DFT results

Li<sub>3</sub>BrI<sub>2</sub> in I4/mmm, No. 139 | PET-MAD-S 1.6 (machine-learned potential) | volume 25.0 Å³/atom
Cu2CdTiS4 in I-42m, -1% uniaxial strain along [100] | DFT (PBEsol) | volume 19.5 Å³/atom
VSn<sub>3</sub> in I4/mmm, No. 139 | r2SCAN meta-GGA | volume 23.2 Å³/atom
Ba<sub>2</sub>Zn<sub>3</sub>Ag in R-3m, No. 166 | r2SCAN meta-GGA | volume 25.3 Å³/atom
Y2Se3 in C2/c | r2SCAN meta-GGA | volume 28.9 Å³/atom
CuHg<sub>2</sub>AlTe<sub>4</sub> in I-42m, No. 121 | r2SCAN meta-GGA | volume 31.2 Å³/atom
Zn<sub>3</sub>SeTe<sub>2</sub> in P6<sub>3</sub>mc, No. 186 | Stillinger-Weber (force field) | volume 26.5 Å³/atom
Sc<sub>3</sub>CuO<sub>6</sub> in P-1, No. 2 | DFT (PBEsol) | volume 10.7 Å³/atom
CoPd<sub>5</sub> in P-62m, No. 189, +0.75% biaxial strain in the (10-10) plane | DFT (PBEsol) | volume 14.2 Å³/atom
Nb<sub>6</sub>RhNi in Pm-3, No. 200 | DFT (PBEsol) | volume 16.3 Å³/atom
La<sub>2</sub>SbSe in R-3m, No. 166 | DFT (PBEsol) | volume 30.4 Å³/atom
CaPbHfZrO<sub>6</sub> in Cm, No. 8 | DFT (PBEsol) | volume 13.3 Å³/atom
HfGeO<sub>4</sub> in Cmmm, No. 65 | r2SCAN meta-GGA | volume 10.9 Å³/atom [lab value: HfGeO4 (I41/a): volume = 10.34 Å³/atom (diffraction)]
Y<sub>2</sub>Si<sub>2</sub>O<sub>7</sub> in Fd-3m, No. 227 | OFR2 | volume 10.1 Å³/atom [lab value: Y2Si2O7 (C2/m): volume = 12.92 Å³/atom (280 K, diffraction)]
YGaAl<sub>2</sub>N<sub>4</sub> in Pmm2, No. 25, +1.2% uniaxial strain along [010] | HSE06 hybrid DFT | volume 12.3 Å³/atom
InGaY<sub>2</sub>N<sub>4</sub> in R3m, No. 160 | PET-MAD-S 1.6 (machine-learned potential) | volume 15.9 Å³/atom